DFT results

At the r2SCAN level, the palladium boride Pd2B (Pnnm) (-0.8% [010] uniaxial strain) shows a density of electronic states g(E) within roughly 0.2 eV on either side of the Fermi level of 0.264 states/eV per atom, an energy difference ΔE with respect to the unstrained lattice of 0.196 meV/atom and a uniaxial tensile stress (negative in compression) of -0.604 GPa.
According to r²SCAN+rVV10, intermetallic LuPd4 (I4/m) has an E_f of -0.7 eV per atom.
At the M06-SX level, ordered Cs0.25K0.25Na0.5ZnP (I4mm) shows a calculated direct band gap of 1.090 eV.
According to r2SCAN, NiCuAl4 (C2/m) has a volumetric mass density of 4.670 g/cm^3, an average nearest-neighbor distance ⟨dNN⟩ of 2.594 Å, a lattice parameter a of 8.457 Å, a b-axis lattice constant of 3.643 Å, a cell parameter along the c axis of 5.632 Å and a cell angle beta (conventional cell) of 109.4 deg.
According to HSE06, PtZr3S6Se2 (R-3m) (-0.8% [0001] uniaxial strain) has a calculated direct band gap of 1.122 eV, an energy difference ΔE with respect to the unstrained lattice of 0.374 meV/atom and a uniaxial tensile stress (negative in compression) of -0.571 GPa.
According to PBEsol, CdZn7Se8 (P3m1) has a conduction-band effective mass of 0.09 m0.
According to r²SCAN+SOC, La2N3 (P-3m1) has a density of electronic states g(E) within roughly 0.2 eV on either side of the Fermi level of 1.301 states/eV per atom.
According to PET-OMAD-S (machine-learned potential), the strontium copper arsenide SrCu6As2 (P4/mmm) has an E_f of -0.3 eV per atom.
According to r²SCAN+rVV10, ordered AlAs0.75Sb0.25 (I2_12_12_1) (remark: doubtful: it includes the strain energy of another functional's geometry) has an E_f of -0.5 eV per atom.
According to PBEsol+DMFT, intermetallic Fe2PdNi6 (C2/m) has a largest local d moment surviving at long times in the paramagnet of 2.532 Bohr magnetons and a largest equal-time local magnetic moment of any d shell of 2.753 Bohr magnetons.
According to HSE06, the lead cadmium telluride Pb4CdTe5 (I4/mmm) (-2% (001) biaxial strain) has an εzz (z normal to the (001) plane) of 0.369 %.
According to r2SCAN, Ti2W3Ni (C2) (at 4 GPa) has a longest Ti–neighbour distance in the first coordination sphere of 3.014 Å and a volume change of -1.805 %.
According to r2SCAN, Sr2OsBiO6 (R-3) (on the lattice of Ba2OsBiO6) has a magnetization M of 0.3 μ_B/atom.
According to HSE06, B2 MnPd (Pm-3m) (+2.4% (001) biaxial strain) (remark: not the ground state) has a mean atomic volume of 16 Å³ per atom. Measurements on unstrained MnPd (Pm-3m) find a volume of 15.63 Å³/atom (diffraction).
According to PBEsol, the gold silver sulfide AuAgS4 (P2/c) (remark: doubtful: the gap is so narrow that the bands may be inverted) has a conduction-band effective mass of 0.26 m0.
According to PBEsol, intermetallic Co4AuSn5 (P4/mmm) has a mean atomic volume of 16 Å³ per atom.